Calculated properties

Within r2SCAN, AuBiOTe in Cmme, #67 (at 1.5 GPa) is found to have a unit-cell parameter a of 5.716 angstrom, a lattice parameter b of 5.771 angstrom, a unit-cell parameter c of 10.39 angstrom, a D_calc of 10.65 g/cm³ and an average nearest-neighbor distance of 2.515 angstrom.
GaLi3 in Fm-3m, #225 (biaxially strained by -2.4% in the (110) plane) was studied in r2SCAN, where its near-Fermi-level density of states (DOS, window half-width ≈ 0.2 eV) equals 0.364 states/eV per atom, its average band velocity magnitude at E_F equals 8.703 10⁵ m/s, its energy relative to the unstrained structure equals 4.013 meV per atom and its mean in-plane stress (negative in compression) equals -1.829 GPa.
N2OZr2 in I4/mmm, #139 was studied in M06-2X, where its theoretical smallest valence-to-conduction band gap at the same k-point equals 5.780 eV.
CaMnF6 in R-3 (+1.5% biaxial strain in the (0001) plane) was studied in r2SCAN, where its largest on-site spin moment equals 2.568 Bohr magnetons, its energy relative to the unstrained structure equals 0.303 meV per atom and its mean in-plane stress (negative in compression) equals 0.216 GPa.
lanthanum niobate (LaNbO4) in I41/amd, #141 was studied in HSE06, where its theoretical band gap equals 5.82 eV. Experimentally, LaNbO4 (monoclinic fergusonite, C2/c) has a band gap of 4.35 eV (powder, UV-vis diffuse reflectance).
Within PBEsol, ScTaGa in P4/nmm is found to have a volume per atom of 18.9 A^3/atom.
O4SiSn in Cmmm, #65 (+1% [001] uniaxial strain) was studied in r2SCAN, where its maximum distance from O to its first-shell neighbors equals 2.280 angstrom and its mean transverse normal strain equals -0.295 %.
Within r2SCAN+D3(BJ), P2Se in P21/m (+1.5% biaxial strain in the (001) plane) is found to have a maximum distance from Se to its first-shell neighbors of 2.325 angstrom and an ε_⊥ (normal to the (001) plane) of -0.704 %.
Within PBEsol, MgO in P3m1 is found to have a volume per atom of 11.9 A^3/atom. Experimentally, MgO (Fm-3m) has a volume of 9.34 Å³/atom (296 K, diffraction).
Within PBEsol, CaGeP2 in I-42d, #122 is found to have a formation enthalpy of -0.54 eV atom⁻¹.
Within r2SCAN+SOC, IrSi in P21/c is found to have a theoretical band gap of 0.00 eV.
NaGaS2 in I4/mcm was studied in r2SCAN, where its directional harmonic mean hole mass ⟨1/m_h*⟩⁻¹ equals 0.890 m₀ and its maximum phonon frequency at Γ (simulation cell) equals 391.2 cm^-1.
Within r2SCAN, lead titanate (PbTiO3) in P21/m, #11 (biaxially strained by -3% in the (100) plane) is found to have a volume per atom of 14.7 A^3/atom. Measurements on unstrained PbTiO3 (P4mm) find a volume of 12.62 Å³/atom (298 K, diffraction).
Within HSE06, Co3Si in P63/mmc, #194 (+2.4% uniaxial deformation along [0001], cell otherwise fixed) is found to have a theoretical band gap of 0.00 eV. Experiment gives unstrained Co3Si (phase not stated) a band gap of 0 eV (metallic, no gap).
BaCuGaPd in R3m, #160 (ε_biax = +3% in the (0001) plane, all other strains zero) was studied in HSE06, where its theoretical band gap equals 0.00 eV.
Within r2SCAN, Mg2CdHgSe4 in I-42m is found to have a total (electronic + ionic) dielectric constant of 10.3.
BaTa2O6 in P-31m (+3% biaxial strain in the (11-20) plane) was studied in PBEsol, where its volume per atom equals 15.9 A^3/atom.
Y4Se5S in P-1 was studied in PET-OMat-S (machine-learned potential), where its bulk modulus K equals 44 GPa.
AlC2Hf4Te in P-6m2, #187 was studied in r2SCAN, where its ab-plane electron-phonon resistivity at 300 K equals 15.18 μΩ cm, its ρ_c (phonon-limited, 300 K) equals 108.4 μΩ cm, its total EPC strength λ equals 0.184 and its electronic mean free path at T = 300 K equals 14.72 nm.
niobium gallium carbide MAX phase in P63/mmc, #194 was studied in HSE06 (remark: without LO-TO splitting), where its highest optical phonon frequency at Γ equals 662 cm^-1.
HgPb3S2Te2 in P3m1, #156 was studied in PET-OMat-S (machine-learned potential), where its lowest q = 0 optical phonon frequency ν_opt (minus sign if imaginary) equals 10.13 cm^-1.
Within PBEsol, LaAu4Zn in F-43m is found to have a formation enthalpy of -0.41 eV atom⁻¹.
MgSc2B6 in P6/mmm was studied in r2SCAN, where its near-Fermi-level density of states (DOS, window half-width ≈ 0.2 eV) equals 0.189 states/eV per atom.
Nb2RuTi2 in R-3m, #166 was studied in rev-vdW-DF2, where its theoretical band gap equals 0.00 eV.